Simulation summary

Task: estimate the HSE06 result for tetragonal O5Os2P [I4_1/amd] (remark: doubtful: it includes the strain energy of another functional's geometry).
Answer: formation energy -1.07 eV atom⁻¹

Q: What does PBEsol+D3(BJ) give for rhombohedral Bi2Cs2K2Zn [R-3m] (remark: doubtful: it includes the strain energy of another functional's geometry)?
A: The formation energy is -0.32 eV atom⁻¹.

Task: estimate the SevenNet-0 (machine-learned potential) result for monoclinic N4RuTiZr2 [P2_1/m].
Answer: formation energy -1.15 eV atom⁻¹

Task: estimate the GAM result for tetragonal ordered Mg0.4Zn0.6S [I-4m2] (remark: doubtful: it includes the strain energy of another functional's geometry).
Answer: formation energy -0.82 eV atom⁻¹

Task: estimate the optB86b-vdW result for D019 Ir3Mo (remark: doubtful: it includes the strain energy of another functional's geometry).
Answer: formation energy -0.35 eV atom⁻¹

Task: estimate the PET-OMat-S (machine-learned potential) result for tetragonal AgZn4 [I4/mmm].
Answer: formation energy -0.01 eV atom⁻¹

Task: estimate the OFR2 result for NiHf [P31m] (remark: doubtful: it includes the strain energy of another functional's geometry).
Answer: formation energy -0.42 eV atom⁻¹
Experiment gives NiHf (Cmcm) a formation enthalpy of -96.6 kJ/mol (298 K, direct synthesis calorimetry).

Task: estimate the WC result for monoclinic CdHg3Mg4S2Se6 [Cm] (remark: doubtful: it includes the strain energy of another functional's geometry).
Answer: formation energy -0.82 eV atom⁻¹